When face-centered cubic cobalt is calculated with DFT-PBEsol, the magnetic moment is 1.70 μ_B/atom. When it is measured, the saturation moment per atom is 1.7 μB (fcc, bulk phase value).

We ran DFT (LDA) on the (001) surface of KFeCl3 in Pnma (14.2 Å film) and found that its magnetic moment is 0.80 μ_B/atom.

We ran DFT (r2SCAN) on tetragonal MnS2Zn(110) in P4/mmm (9.8 Å thin film) and found that its magnetic moment is 1.21 μ_B/atom.

When hexagonal Ga2InMn9 in P-62m is calculated with DFT-PBEsol (remark: doubtful), the magnetic moment is 0.35 μ_B/atom.

We ran DFT-PBE on the (110) surface of B2 CoFe in Pm-3m (9.9 Å film) and found that its magnetic moment is 2.21 μ_B/atom.

When NiFe in R-3m is calculated with DFT-PBEsol, the magnetic moment is 1.57 μ_B/atom. As measured, NiFe (alloy, Fm-3m) has a saturation moment per atom of 1.64 μB (magnetic induction).

We ran DFT-PBEsol on Co2SiGe in P4/mmm and found that its magnetic moment is 0.29 μ_B/atom.

We ran DFT-PBEsol on L12 AlFe3(111) (10.4 Å thin film) and found that its magnetic moment is 1.64 μ_B/atom.

We ran vdW-DF-C09 on β-manganese monoboride and found that its magnetic moment is 0.83 μ_B/atom. Experimentally, it has a saturation moment per atom of 0.96 μB (0 K).

When orthorhombic CuLa4O8Pt in Cmmm is calculated with DFT-PBEsol, the magnetic moment is 0.02 μ_B/atom.

We ran DFT (LDA) on a sheet of Mn2VSbTe5 in P3m1 (2 layers) and found that its magnetic moment is 1.27 μ_B/atom.

We ran AM05 on rhombohedral AlGaO6V2 in R3 and found that its magnetic moment is 0.40 μ_B/atom.

We ran LDA (VWN) on a sheet of HfVTe4 in P2/m (2 layers) and found that its magnetic moment is 0.20 μ_B/atom.

When tetragonal CrHfN3Ti in I4mm is calculated with DFT (LDA), the magnetic moment is 0.36 μ_B/atom.

When Heusler Co2FeIn(110) (4.2 Å thin film) is calculated with DFT-PBEsol, the magnetic moment is 1.36 μ_B/atom.

When rhombohedral CrGeTe3 in R-3 is calculated with r2SCAN+D3(BJ), the magnetic moment is 0.60 μ_B/atom. Experimentally, it has a saturation moment per atom of 0.6 μB (layered van der Waals honeycomb, single crystal, 2 K, isothermal magnetization).